With r2SCAN meta-GGA, we obtain for CaAgCuCl4 (Pnma) a magnetic moment of 0.0 μB/atom.

With r2SCAN+rVV10, we obtain for ZrTaV2Se6 (P2_1) a magnetic moment of 0.0 μB/atom.

With r2SCAN meta-GGA, we obtain for LaMgNiN3 (I4mm) (remark: the magnetic order is undecided) a magnetic moment of 0.2 μB/atom.

Calculations on NaMg2AlS4 (I-4) with r2SCAN+rVV10 yield a magnetic moment of 0.0 μB/atom.

With r2SCAN+rVV10, we obtain for Sr2ZrSe4 (P2_1/c) a magnetic moment of 0.0 μB/atom.

Calculations on ZnFeInO4 (P2_1/c) with r2SCAN+U yield a magnetic moment of 0.0 μB/atom.

Calculations on Ca2FeMoO6 (P-1) with r2SCAN+U yield a magnetic moment of 0.4 μB/atom. Measurements on Ca2FeMoO6 (monoclinic double perovskite, P21/c) find a saturation moment per atom of 0.37 μB (ceramic, SQUID magnetometry).

Calculations on MoFeC (Pna2_1) with r2SCAN meta-GGA yield a magnetic moment of 0.0 μB/atom.

With r2SCAN meta-GGA, we obtain for Ti2VZn (P4_2/mmc) a magnetic moment of 0.0 μB/atom.

Calculations on Hf4Mn3Zn6 (R-3m) with r2SCAN meta-GGA yield a magnetic moment of 0.5 μB/atom.

With r2SCAN meta-GGA, we obtain for Ca2RuIn (R-3m) a magnetic moment of 0.0 μB/atom.

With r2SCAN+rVV10, we obtain for (AsF3)(BF3) (P2_1) a magnetic moment of 0.0 μB/atom.